Calculated properties

## Cs2PbSe2O8 (R-3m, No. 166)
DFT (LDA) results
remark: doubtful: it includes the strain energy of another functional's geometry
formation energy: -1.43 eV/atom

## ZrMo3N2 (Amm2, No. 38)
DFT-PBEsol results
density of states within about 0.2 eV of the Fermi level: 0.657 states/eV per atom

## Ni3AgN (Pm-3m, No. 221), biaxial ε_∥ = -3%, (001) plane
DFT-PBEsol results
density of states within about 0.2 eV of the Fermi level: 1.003 states/eV per atom
largest spin moment on one atom: 0.000 μB
energy relative to the unstrained cell: 25.10 meV/atom
mean in-plane stress, positive in tension: -13.41 GPa

## WTi3N4 (P3m1, No. 156)
DFT-HSE06 results
computed band gap: 0.00 eV

## TaWNbRu (F-43m, No. 216)
DFT-PBEsol results
bulk modulus: 265 GPa

## CGe2Si5 (I-42m), +1.5% shear strain between [110] and [001]
GFN1-xTB (tight binding) results
remark: without LO-TO splitting
highest zone-center phonon frequency: 521 cm-1

## NaLaSn2O6 (R3, No. 146), lattice fixed to that of NaLaTi2O6
HSE12s results
remark: without LO-TO splitting
highest zone-center phonon frequency: 930 cm-1

## HfTi5N6 (P-6m2, No. 187)
PET-MAD-S 1.6 (machine-learned potential) results
elastic constant C44: 147.1 GPa
Poisson's ratio (Hill average): 0.204
longitudinal speed of sound in a polycrystal: 8.446 km/s
transverse speed of sound in a polycrystal: 5.148 km/s
elastic Debye temperature: 790.4 K

## ordered AlP0.4As0.6 (I-4m2, No. 119)
PET-OMAD-S (machine-learned potential) results
elastic constant C44: 50.43 GPa
Poisson's ratio (Hill average): 0.278
Vickers hardness (empirical estimate): 5.794 GPa
longitudinal speed of sound in a polycrystal: 6.240 km/s
transverse speed of sound in a polycrystal: 3.463 km/s
elastic Debye temperature: 410.6 K

## Lu4C2SSe (P-6m2)
DFT-PBEsol results
elastic constant C33: 245.5 GPa
elastic constant C44: 88.53 GPa
Poisson's ratio (Hill average): 0.199
longitudinal speed of sound in a polycrystal: 4.829 km/s
transverse speed of sound in a polycrystal: 2.962 km/s
elastic Debye temperature: 375.1 K

## NaAuF4 (I4/mcm)
DFT-r2SCAN results
lowest optical phonon at the zone centre (negative if imaginary): 59.68 cm⁻¹

## Zn2ZrO4 (C2/m, No. 12)
HSE06+BSE results
refractive index at 589 nm with excitons: 2.044

## ordered Sc0.5In0.5N (R3m, No. 160)
TM results
hole mass (harmonic mean over directions): 0.427 m_e

## AuC4N3 (Ima2, No. 46)
r2SCAN+D3(BJ) results
remark: doubtful: it relaxed to a cell whose proportions differ from the given one's by over 8%
mean electron effective mass: 2.43 m_e

## Y8Ru2CoNi (P422)
BLYP results
density of states within about 0.4 eV of the Fermi level: 1.125 states/eV per atom
energy of mixing from Y4RuCo and Y4RuNi in the I422 structure: -1.554 meV/atom

## Ti3CN2 (P-3m1)
mBEEF results
density of states within about 0.2 eV of the Fermi level: 0.374 states/eV per atom

## normal spinel zinc orthostannate (Fd-3m, No. 227), lattice fixed to that of Zn2PbO4
DFT-PBEsol results
remark: without LO-TO splitting
highest zone-center phonon frequency: 620 cm-1
observed: unstrained Zn2SnO4 (inverse spinel, Fd-3m): highest zone-centre phonon 667 cm⁻¹ (ceramic, 300 K, Raman spectroscopy)

## PbB2SO2F2 (Cm, No. 8)
optB86b-vdW results
remark: doubtful
hole mass (harmonic mean over directions): 0.961 m_e

## Ag2P2O7 (C2/m, No. 12), +3.38% shear, axes [001] and [010]
DFT-r2SCAN results
remark: without LO-TO splitting
highest zone-center phonon frequency: 1111 cm-1

## Hf2PtS5Se (P3m1, No. 156), under uniaxial strain of +2% in the [1-100] direction
r2SCAN+D3(BJ) results
remark: without LO-TO splitting
highest zone-center phonon frequency: 333 cm-1

## ordered AgTe0.25S1.75 (P1, No. 1)
OFR2 results
computed band gap: 1.20 eV

## Ag4AuSn (C2, No. 5)
BEEF-vdW results
computed band gap: 0.00 eV

## Sr2BN2Cl (R-3m, No. 166), lattice fixed to that of Sr2BN2Br
BEEF-vdW results
computed smallest direct gap: 2.849 eV

## LaYTl2S4 (P2/m, No. 10), biaxial ε_∥ = +2.4%, (001) plane
DFT-r2SCAN results
volume: 28.6 Å³/atom

## Cd2ZnSeSTe (C2, No. 5)
MACE-MPA-0 (machine-learned potential) results
volume: 28.6 Å³/atom

## Pb7SnTe8 (P4/mmm, No. 123)
PET-OMat-S (machine-learned potential) results
volume: 35.2 Å³/atom

## Ca3STe2 (P-3m1, No. 164), lattice fixed to that of Sr3STe2
optB88-vdW results
computed smallest direct gap: 2.250 eV

## Na3TaS2Se2 (Fmm2, No. 42)
DFT-HSE06 results
computed smallest direct gap: 2.732 eV

## Ag3As11 (Cm, No. 8), +2% (001) biaxial strain, out-of-plane dimension fixed
DFT-HSE06 results
mean distance to the nearest neighbour: 2.485 Å
shortest distance from Ag to its first shell of neighbours: 2.643 Å
longest distance from Ag to its first shell of neighbours: 2.818 Å

## Na2SnZrSe2S2 (P2/m)
DFT-HSE06 results
formation energy: -1.22 eV/atom

## ordered GaBr0.75Cl0.25 (Cm, No. 8)
HSE06+D3(BJ) results
hole mass (harmonic mean over directions): 0.229 m_e
energy of mixing from GaCl and GaBr in the Cmcm structure: 1.966 meV/atom

## Cr2Pd (P4/nmm, No. 129), P = 2 GPa
DFT-PBEsol results
density of states within about 0.2 eV of the Fermi level: 1.103 states/eV per atom